First-principles data

Formula & Symmetry & System & experiment & Method & Remark & Calculated band gap [eV] \\
\hline
Cu4Ni & C2/m & - & Cu0.8Ni0.2 (alloy): band gap 0 eV (metallic, no gap) & r²SCAN+rVV10 & - & 0.0 \\
alpha-sodium vanadium trioxide & - & (001) slab, thickness t = 8.4 Å & bulk NaVO3 (C2/c): band gap 3.1 eV (powder, 295 K, diffuse reflectance) & PBE & - & 2.9 \\
monoclinic caustic soda & - & (010) slab, thickness t = 8.4 Å & - & HSE06@PBE & - & 4.3 \\
NbNiSi & F-43m & (110) surface, 5.9 Å film & - & LDA & - & 0.0 \\
face-centered cubic platinum & - & (001) slab, thickness t = 9.9 Å & bulk Pt (Fm-3m): band gap 0 eV (a metal, no gap) & revPBE & - & 0.0 \\
rock-salt strontium monosulfide & - & (110) slab, thickness t = 8.5 Å & bulk SrS (Fm-3m): band gap 4.32 eV (an indirect gap, at an unstated temperature) & HSE06@PBE & - & 3.1 \\
ordered Na2Se2.5S0.5 & Cm & - & - & vdW-DF-cx & - & 0.6 \\
HgNi2Si & P4/mmm & - & - & PBE & - & 0.0 \\
W4Mo & C2/m & - & - & LDA & - & 0.0 \\
sphalerite (zinc monosulfide) & - & (110) slab, thickness t = 9.5 Å & bulk ZnS (cubic, F-43m): band gap 3.8 eV (single crystal) & GLLB-SC & - & 4.2 \\
zinc silicon nitride & R3m & (11-20) slab, thickness t = 7.7 Å & - & GLLB-SC & - & 2.8 \\
ZnPbO2 & P2_1/m & (010) slab, thickness t = 9.2 Å & - & HSE06+D3(BJ) & doubtful: the cells may differ in a second way, such as a distortion that only some of them made, so their differences needn't come from the stated change & 3.6 \\